Gd2TiO5 (Pnma); Meep, on r2SCAN+U with the gap of HSE06; extinction ratio of the wire grid at 193 nm 21.9 dB; wire-grid polarizer transmittance at 193 nm 23 %
Th4LaN5 (I4/m); optB86b-vdW; volume per atom 17.3 Å3/atom
CdP4 (cadmium tetraphosphide) (P21/c); phonons at Γ and the response to a field (r2SCAN+rVV10); static dielectric constant ε_s (AMSET input) 20.9; effective phonon energy for polar optical scattering 11 meV
wurtzite gallium nitride; G0W0 from r2SCAN, before the exciton; calculated QP gap E_g (G₀W₀, no e–h interaction) 3.50 eV
FeCr4Hf9 (P63/mmc); r2SCAN, from the optical spectrum; intraband plasma energy ħω_p 1.63 eV
NiSnB2O6 (R-3); r2SCAN+U; thermal-conductivity-weighted median phonon mean free path Λ_50 at room temperature (Boltzmann transport, r2SCAN with Hubbard U) 66.7 nm; relative weight of four-phonon processes in the scattering of heat-conducting phonons at room temperature (r2SCAN+U Boltzmann transport) 3.3 %; ratio of polycrystalline (50 nm grains) to single-crystal lattice thermal conductivity at room temperature in r2SCAN+U 43.9 %
TiV2O4 (Fd-3m); HSE; calculated minimum direct energy gap 2.01 eV
Cd3Se2S (Cc); self-consistent phonons (a learned potential corrected by r2SCAN+rVV10, on DFT's structure as the potential relaxed it when warm); dynamical stabilization temperature (SCPH, r2SCAN-corrected potential) 0.0 K; anharmonicity score at room temperature for classical nuclei from SCPH with an r²SCAN-corrected ML potential 0.27; lowest static phonon frequency among unit-cell-doubling modes at room temperature from SCPH using an r²SCAN-corrected interatomic potential 27 cm⁻¹; static SCPH frequency of the lowest zone-center optical mode at room temperature using an r2SCAN-corrected MLIP 32 cm⁻¹; lowest optical ω_static(Γ), if polar (SCPH, 300 K, r2SCAN-corrected MLP) 32 cm⁻¹; minimum static SCPH frequency in the supercell at room temperature with a machine-learned potential corrected to r2SCAN 23 cm⁻¹
TaKB2O6 (Pmn21); MPB, on r2SCAN with the gap of HSE06; minimum pitch between two waveguides at 633 nm 1739 nm
ZnCd4Te5 (R3m); r²SCAN; incompressibility 41 GPa
CdHgSe2 (P-4m2); r2SCAN+rVV10; modulus of rigidity (G) 13 GPa; Young modulus 37 GPa
Zn5MoZr6 (Cmmm); r²SCAN; volume per atom 18.5 Å3/atom
CdZn2Te3 (Imm2); HSE; calculated minimum direct energy gap 1.97 eV
BaSn2S3 (P21/m); r2SCAN+rVV10; volume per atom 26.9 Å3/atom; vs expt.: volume 26.70 Å³/atom (diffraction)
GaAcO3 (Pm-3m), (100) surface; r²SCAN; E_surf 1.66 J m-2
Li2CrO4 (Pmn21); r²SCAN; calculated density 2.46 g/cc; energy relative to the most stable decomposition products 20 meV per atom; crystal binding energy relative to isolated atoms 4.69 eV per atom; vs expt.: Li2CrO4 (phenacite structure, R-3): density 2.426 g/cm³